Crystal; Space group; expt.; Theory; Result
CsCl-type iron monoaluminide; -; Young's modulus 263 GPa (ordered bcc); optB86b-vdW; "isotropic shear modulus 103 GPa; isotropic Young's modulus 261 GPa; isotropic Poisson's ratio 0.264; elastic constant C11 268 GPa; elastic constant C12 142 GPa; elastic constant C13 142 GPa"
L10 FePt; P4/mmm; formation enthalpy -45.9 kJ/mol, or -0.238 eV per atom (give or take 0.02); rVV10; formation energy -0.18 eV per atom